Q: What does r2SCAN meta-GGA give for VPb2I6 (C2/m)?
A: The net magnetization is 0.33 μ_B/atom.

Task: estimate the HSE12s result for CsOsF6 (R-3m) (shear strain of +2.4% between the [1-100] and [11-20] directions).
Answer: net magnetization 0.38 μ_B/atom

Q: What does LAK give for HfPdAgSn (F-43m)?
A: The volume is 19.4 Å³/atom.

Q: What does AM05 give for YCo2Ge2 (I4/mmm)?
A: The density of states within about 0.2 eV of the Fermi energy is 0.662 states/eV per atom.

Q: What does optB86b-vdW give for BiSbNb2O8 (Cm) (remark: doubtful: it includes the strain energy of another functional's geometry)?
A: The E_f is -2.18 eV per atom.

Task: estimate the DD-RSH-CAM result for CaO4Br2 (Ccce).
Answer: calculated minimum direct energy gap 5.502 eV

Task: estimate the MACE-MPA-0 (machine-learned potential) result for Zr4NiSn (I422).
Answer: E_f -0.33 eV per atom

Task: estimate the PET-OMat-S (machine-learned potential) result for MgRh5 (R32).
Answer: bulk modulus 188 GPa

Q: What does rev-vdW-DF2 give for Ga2BNP2 (Cm)?
A: The harmonic mean of the directional hole effective masses is 0.282 m₀.

Task: estimate the DFT (PBEsol) result for CaRuNiSi2 (I-4m2) (lattice fixed to that of CaRuPtSi2).
Answer: ρph(300 K) in the ab plane 17.47 μΩ-cm, phonon-limited resistivity along the c axis at 300 K 15.51 μΩ-cm, electron-phonon coupling parameter 0.248 and mean free path of electrons at 300 K 9.243 nm

Measurements on NiSi2 (Fm-3m) find a volume of 13.17 Å³/atom (diffraction).
Q: What does vdW-DF2 give for NiSi2 (Fm-3m)?
A: The volume is 14.7 Å³/atom.

In experiments on CuCrSe2 (R3m), the volume is 18.89 Å³/atom (diffraction).
Task: estimate the HSE12s result for CuCrSe2 (R3m).
Answer: volume 19.5 Å³/atom

Task: estimate the MGGAC result for Be2HgZnTe4 (P3m1).
Answer: calculated minimum direct energy gap 1.902 eV

Q: What does LAK give for TiMnCoSn (F-43m) (biaxial ε∥ = +3%, (001) plane)?
A: The volume is 14.8 Å³/atom.

Task: estimate the r2SCAN meta-GGA result for Al2SSe2 (I41md).
Answer: effective mass of electrons 0.41 m₀

Q: What does DFT-LDA give for Ba3ZrSnPbO9 (P3m1) (remark: doubtful: it includes the strain energy of another functional's geometry)?
A: The E_f is -2.84 eV per atom.

Task: estimate the HSE06 hybrid DFT result for Ca3InO (Pm-3m) (pressurized to 4 GPa).
Answer: volume 21.8 Å³/atom

Q: What does TASK give for Ga4Al3Sb4As3 (R3m)?
A: The effective mass of electrons is 0.09 m₀.

Q: What does HSE06 hybrid DFT give for CdBe4S2Se3 (Imm2)?
A: The E_f is -0.93 eV per atom.

Task: estimate the r2SCAN meta-GGA result for Ru3PdAl4 (Pmmm).
Answer: density 8.014 g cm⁻³, average nearest-neighbour interatomic distance 2.553 Å, a 3.032 Å, b 4.196 Å, unit-cell parameter c 8.428 Å and mean distance between the palladium site and the 14 closest atoms 2.772 Å

Task: estimate the r2SCAN+SOC result for VWMo2Si8 (P4/mmm).
Answer: density of states within about 0.4 eV of the Fermi energy 0.222 states/eV per atom

Task: estimate the DFT (PBEsol) result for Zr6NiGa2 (P-62m).
Answer: volume 19.3 Å³/atom

Q: What does WC give for Au (uniaxially strained by +1.5% along [111]) (remark: doubtful: the k-mesh, or the interpolation on it, may be too coarse)?
A: The E(ε) − E(0) is 0.536 meV per atom and the uniaxial stress (tension positive) is 1.266 GPa.

Task: estimate the PBEsol+SOC result for Fe2Ni (Fd-3m).
Answer: density of states within about 0.2 eV of the Fermi energy 0.875 states/eV per atom, largest local magnetic moment (spin contribution) 1.988 Bohr magnetons and largest magnitude of the atomic orbital moment μL 0.047 Bohr magnetons